Benchmark for K2MoCl6 (Fm-3m)

Formation energy: lab: -1475 kJ/mol, or -1.699 eV/atom (formation enthalpy, single crystal, 298 K); -1464 kJ/mol, or -1.686 eV/atom (formation enthalpy) | calculated: SevenNet-l3i5 (machine-learned potential) -1.449 eV/atom; DFT-LDA -1.592 eV/atom; DFT (PBE) -1.446 eV/atom; r²SCAN+U -1.653 eV/atom
Lattice constant a: lab: 9.85 Å (K2PtCl6 type) | calculated: DFT-LDA 9.446 Å; DFT (PBEsol) 9.725 Å
Volume: lab: 26.55 Å³/atom (diffraction) | calculated: DFT (PBEsol) 25.55 Å³/atom; MACE-MPA-0 (machine-learned potential) 29.17 Å³/atom; SevenNet-l3i5 (machine-learned potential) 28.2 Å³/atom; DFT (PBE) 28.18 Å³/atom; DFT-LDA 23.22 Å³/atom; r²SCAN+U 27.04 Å³/atom; PET-OMat-S (machine-learned potential) 28.22 Å³/atom; WC 26 Å³/atom